[r2SCAN] Ti2GaC0.75N0.25 (P6_3/mmc, no. 194), randomly mixed alloy: volume = 13 Å³/atom
[r²SCAN+rVV10] YPSe2S2 (P-1): volume = 26 Å³/atom
[r2SCAN] LaSc0.875In0.125O3 (Pnma, no. 62), randomly mixed alloy: volume = 13 Å³/atom
[r²SCAN+U] Ta2V0.25Cr0.75O6 (P4_2/mnm, no. 136), randomly mixed alloy: volume = 12 Å³/atom
[r2SCAN] RhIn0.733Ga0.267 (Pm-3m), random alloy: volume = 16 Å³/atom
[r²SCAN+U] LuNi0.25Rh0.75O3 (P21/c), random alloy: volume = 11 Å³/atom
[r²SCAN+rVV10] Bi4Ge0.7Sn0.3Te7 (P-3m1, no. 164), randomly mixed alloy: volume = 34 Å³/atom
[r2SCAN] ZnSb0.5Ta1.5O6 (P4_2/mnm, no. 136), randomly mixed alloy: volume = 11 Å³/atom
[r2SCAN] Bi0.75Gd0.25VO4 (I4_1/amd, no. 141), randomly mixed alloy: volume = 14 Å³/atom
[r2SCAN] GdTa0.25Nb0.75O4 (C2/c), random alloy: volume = 13 Å³/atom
[r2SCAN] orthorhombic Sr3Au8Ge3 (Pnnm, no. 58): volume = 21 Å³/atom
[r2SCAN] Zr0.938Nb0.062O2 (P21/c), random alloy: volume = 12 Å³/atom
[r2SCAN] orthorhombic LaNiC2 (Amm2, no. 38): volume = 14 Å³/atom
[r²SCAN+rVV10] trigonal Ba2P (P-3m1, no. 164): volume = 50 Å³/atom
[r²SCAN+U] Ba2VO4 (P21/c): volume = 17 Å³/atom
[r²SCAN+rVV10] orthorhombic BiF3 (Imm2, no. 44): volume = 14 Å³/atom; vs measured: BiF3 (Fm-3m): volume 12.10 Å³/atom (295 K, diffraction)
[r2SCAN] monoclinic Bi2O2(SO4) (C2/c, no. 15): volume = 13 Å³/atom
[r2SCAN] rhombohedral Mo3N2 (R-3m, no. 166): volume = 11 Å³/atom
[r2SCAN] chalcopyrite In0.5Ga0.5P (I-42d, no. 122): volume = 23 Å³/atom
[r2SCAN] Y6W0.5Te0.5O12 (R-3), random alloy: volume = 14 Å³/atom
[r2SCAN] Ti3TaO8 (P2): volume = 11 Å³/atom
[r2SCAN] Cu2ZnSiSe0.417S3.583 (Pmn2_1, no. 31), randomly mixed alloy: volume = 18 Å³/atom
[r2SCAN] Co0.5Mo1.5B (I4/mcm, no. 140), randomly mixed alloy: volume = 11 Å³/atom
[r²SCAN+rVV10] CdS0.5Te0.5 (P63mc), random alloy: volume = 29 Å³/atom
[r²SCAN+rVV10] rhombohedral ThOBr (R-3m, no. 166): volume = 24 Å³/atom
[r2SCAN] tetragonal Ti3Te (I-4, no. 82): volume = 18 Å³/atom
[r2SCAN] Be0.75Mn0.25Se (F-43m), random alloy: volume = 19 Å³/atom
[r2SCAN] Ga1.5Al0.5O3 (R-3c), random alloy: volume = 9 Å³/atom
[r2SCAN] Ni3Ge0.25Ga0.75 (Pm-3m, no. 221), randomly mixed alloy: volume = 11 Å³/atom
[r²SCAN+U+rVV10] monoclinic NaMn3Br8 (C2/m, no. 12): volume = 27 Å³/atom
[r²SCAN+rVV10] BaCaSbI (R-3m): volume = 42 Å³/atom
[r2SCAN] tetragonal Cu2As (P4/nmm, no. 129): volume = 14 Å³/atom; vs measured: volume 14.21 Å³/atom (diffraction)